Calculated properties

| crystal | symmetry | system | functional | calculated band gap [eV] | lab value |
|---|---|---|---|---|---|
| tetragonal HgAgRbS2 | I-4m2, no. 119 | - | SCAN0 | 2.0 | - |
| tetragonal CdMgBa2As4 | I-4m2, no. 119 | fixed Ba2MgZnAs4 cell | HSE06 | 0.2 | - |
| orthorhombic Pb2GeO4 (lead orthogermanate) | Pmc2_1, no. 26 | - | HSE06 | 1.1 | - |
| orthorhombic MoP2 (molybdenum diphosphide) | Cmc2_1, no. 36 | 6 GPa | HSE06 | 0.0 | MoP2 (orthorhombic Cmc21) at ambient pressure: band gap = 0 eV (metallic, no gap) |
| CaPb2Te3 | Immm | - | DD-RSH-CAM | 1.5 | - |
| C5H4Br2OS2 | C2/c | at 3 GPa | HLE16 | 2.6 | - |
| B20 RuGe | P2_13, no. 198 | - | r2SCAN | 0.2 | band gap = 0.15 eV (B20 cubic, ceramic, electrical resistivity) |
| trigonal Ga3Se2S | P3m1, no. 156 | 4 GPa | LDA | 0.8 | - |